First-principles data

At the N12 level, CuNi$_3$Y$_2$ (P6$_3$/mmc) shows a density of states N(E) averaged over approximately E$_F$ ± 0.4 eV of 0.589 states/eV per atom.

According to DFT-LDA, $\mathrm{In_{Mg}}$[0] (site 4 of 4) in In$_3$Mg$_5$Sr$_2$ (P$\bar{4}$m2) (supercell size: 30 atoms, reference: pure elements) (remark: doubtful: it includes the strain energy of another functional's geometry) has a defect formation enthalpy ΔH$_f$ of -0.77 eV.

According to EAM (force field), a (10$\bar{1}$1)-oriented Fe$_7$Ta$_6$ surface (R$\bar{3}$m) (slab thickness = 8.2 Å) has a surface energy per unit area of 2.58 J m-2.

According to HSE, $\mathrm{Ba_{K}}$ in BrF$_4$K (I4/mcm) (site fraction 1/4) has a ΔE$_{sub}$ of -2.29 eV.

At the MACE-MPA-0 (machine-learned potential) level, Li$_2$Se$_2$Sr (P$\bar{3}$m1) shows a lowest zone-center optical phonon frequency (negative if imaginary) of 96.19 1/cm.

According to HSEsol, $\mathrm{Sn_{As}}$ in chalcopyrite As$_2$MgSi (site fraction 1/32) has a calculated widest DOS gap near the Fermi level E$_F$ of 0.898 eV, a calculated E$_{gap}$ (HOMO-LUMO) of 0.898 eV, a net magnetic moment of the simulation cell (spin only) of 1 μ_B and a max. atomic spin moment m$_s$ of 0.295 μ_B. In experiments on undoped As2MgSi (I-42d), the band gap is 1.83 eV.

According to GGA-PBEsol, HfTi7S8 (P-6m2) has a volume per atom of 14.6 Å³/atom.

At the r²SCAN level, a (010)-oriented Ge$_2$Hf$_2$Pt surface (C2/m) (slab thickness = 8.1 Å) shows a surface energy per unit area of 1.93 J m-2.

At the HSE level, Ni$_2$Pd$_2$Zn$_3$ (R$\bar{3}$m) (remark: doubtful: it includes the strain energy of another functional's geometry) shows a formation energy per atom of -0.36 eV/atom.

At the r²SCAN level, a neutral Hf vacancy in MgHfFe4 (F-43m) (24-atom cell) shows a density of states N(E) averaged over approximately E$_F$ ± 0.4 eV of 0.718 states/eV per atom, an electron spin polarization in an energy window around E$_F$ of -49.55 %, a net magnetic moment of the simulation cell (spin only) of 35.79 μ_B and a max. atomic spin moment m$_s$ of 2.550 μ_B.

According to GGA-PBEsol, a slab cut parallel to the (101) plane of Bi$_2$LaPd (thickness ≈ 8 Å, indices referred to the ordered cell, As substituted for the outermost Bi) (remark: doubtful) has a density of states N(E) averaged over approximately E$_F$ ± 0.2 eV of 0.385 states/eV per atom.

At the DFT-LDA level, the (11-20) surface of In2Ga2BAs5 (R3m) (4.0 Å film) shows an ionization potential (IP) of 5.35 eV.

At the HSE level, a (100)-oriented NiSn$_2$ surface (Pnma) (slab thickness = 10.1 Å) shows a density of states N(E) averaged over approximately E$_F$ ± 0.2 eV of 0.488 states/eV per atom.

According to GGA-PBEsol, Ba$_4$S$_{12}$Sn$_3$Ti (I4mm) has a volume per atom of 26.0 Å³/atom.

At the TASK level, a neutral Li interstitial in Sr2Zn2Sb2O (P63/mmc) (42-atom cell) shows a calculated widest DOS gap near the Fermi level E$_F$ of 1.419 eV and a calculated E$_{gap}$ (HOMO-LUMO) of 0.000 eV.

At the HSE06+D3 level, Bi$_2$OS$_2$ (C2/m) shows a mean interlayer distance of 5.382 angstrom.

At the HSE level, $\mathrm{In_{Mg}}$ in Cu$_4$MgPt (F$\bar{4}$3m) (site fraction 1/4) shows a density of states N(E) averaged over approximately E$_F$ ± 0.4 eV of 0.277 states/eV per atom.

At the SevenNet-0 (machine-learned potential) level, ordered Mg$_{0.75}$Zn$_{0.25}$O (Pm) shows a formation energy per atom of -2.36 eV/atom.

According to r²SCAN, In$_7$Rh$_4$Y$_3$ (P$\bar{1}$) has an a-axis lattice constant of 4.420 angstrom, a lattice parameter b of 8.366 angstrom and a unit cell dimension c of 9.109 angstrom.

At the BEEF-vdW level, LaZr8 (I4/mmm) shows a density of states N(E) averaged over approximately E$_F$ ± 0.4 eV of 1.457 states/eV per atom.

At the TPSS level, a (11$\bar{2}$0)-oriented Cd$_2$CsKP$_2$ surface (P$\bar{3}$m1) (slab thickness = 8.8 Å) shows an ionization potential (IP) of 3.47 eV.

At the r²SCAN level, the (001) surface of Sr3ZnIn (Cmcm) (8.5 Å film) shows a density of states N(E) averaged over approximately E$_F$ ± 0.2 eV of 0.735 states/eV per atom.

According to PET-OMat-S (machine-learned potential), a (110)-oriented Co$_2$GeRuSi$_2$ surface (P4mm) (slab thickness = 4.1 Å) has a surface energy per unit area of 1.18 J m-2.

At the r²SCAN level, $\mathrm{Al_{Ge}}$ (next to 1 Ge, 4 Si, 1 V and 4 W) in Ge$_3$Si$_3$VW$_2$ (I4mm) (site fraction 1/12) shows an a-axis lattice constant of 3.240 angstrom, a unit cell dimension c of 23.98 angstrom, an average distance from the dopant site to its 10 nearest neighbors of 2.664 angstrom and a relative change in volume per atom of 0.006 %.

At the MACE-MPA-0 (machine-learned potential) level, Ba5Sb2O2 (C2/m) shows an elastic Debye temperature θ$_D$ of 169.8 K.

According to TASK, MnS$_2$Se$_2$Y$_2$ (Imma) has a calculated E$_g$ of 1.65 eV.

According to r²SCAN, the (110) surface of AgSnBi (I4mm) (11.9 Å film) has a WF of 4.13 eV.

At the GGA-PBEsol level, AlGa$_3$Mg$_2$Te$_8$ (C2) shows a volume per atom of 31.6 Å³/atom.

At the HSEsol level, a (11$\bar{2}$0)-oriented LuO$_3$Y surface (R3c) (slab thickness = 11.4 Å) shows a calculated E$_g$ of 4.64 eV.

At the MS0 level, the (100) surface of Rb2MgHF3 (Immm) (4.0 Å film) (remark: doubtful: it includes the strain energy of another functional's geometry) shows a surface energy per unit area of 0.33 J m-2.

At the HSE level, the (100) surface of Al2S3 (C2/m) (22.3 Å film) shows an electron affinity χ of 4.19 eV.

At the HSE level, a neutral Se-on-S antisite (site 3 of 3) in CdZn5S5Se (R3) (48-atom cell) shows a calculated widest DOS gap near the Fermi level E$_F$ of 2.889 eV and a calculated E$_{gap}$ (HOMO-LUMO) of 2.889 eV.